Simulation summary

C14 Al2Hf
functional: r2SCAN+D3
volume: 17 A^3/atom

beta-AgI (P63mc)
functional: DFT (LDA)
volume: 32 A^3/atom
experimental value: volume 34.03 Å³/atom (diffraction)

aluminate sodalite WAl6Ca4O16 (I-43m)
functional: DFT-PBEsol
volume: 15 A^3/atom
experimental value: volume 14.85 Å³/atom (diffraction)

BaV2O8Se (Pnma)
functional: rev-vdW-DF2
volume: 14 A^3/atom
experimental value: volume 14.02 Å³/atom (296 K, diffraction)

NaTl-type lithium aluminide
functional: PET-OMat (a learned potential that was trained on PBE), at its own relaxed structure and not DFT's
volume: 16 A^3/atom

manganese selenophosphate (R-3)
functional: B3LYP
remark: it relaxed far from the starting structure
volume: 42 A^3/atom

C15 TaCo2 (Fd-3m)
functional: hybrid DFT (HSE06)
volume: 14 A^3/atom
experimental value: volume 12.59 Å³/atom (diffraction)

GdCd4O10B3 (Cm)
functional: vdW-DF2
volume: 13 A^3/atom
experimental value: volume 12.04 Å³/atom (293 K, diffraction)

CoP3 (Im-3)
functional: vdW-DF3-opt2
volume: 14 A^3/atom
experimental value: volume 14.33 Å³/atom (diffraction)

L12 Rh3Hf
functional: OFR2
volume: 15 A^3/atom
experimental value: volume 14.96 Å³/atom (diffraction)

CsCl-type caesium bromide (Pm-3m), after r2SCAN+rVV10 structural relaxation
functional: AFQMC
remark: in a supercell of 4 atoms, carried to the infinite crystal by the RPA
volume: 38 A^3/atom

rhombohedral antimony(III) iodide (R-3)
functional: SCAN
volume: 43 A^3/atom
experimental value: volume 42.20 Å³/atom (diffraction)

K2Zn(CN)4 (Fd-3m)
functional: vdW-DF3-opt2
volume: 22 A^3/atom
experimental value: volume 22.41 Å³/atom (diffraction)

beryl (Be3Al2Si6O18)
functional: r2SCANh
volume: 12 A^3/atom
experimental value: volume 11.64 Å³/atom (diffraction)

Th3P4-type La3S4
functional: vdW-DF-cx
volume: 23 A^3/atom
experimental value: volume 23.76 Å³/atom (diffraction)

A15 GaMo3
functional: rVV10
volume: 16 A^3/atom
experimental value: volume 15.05 Å³/atom (35 K, diffraction)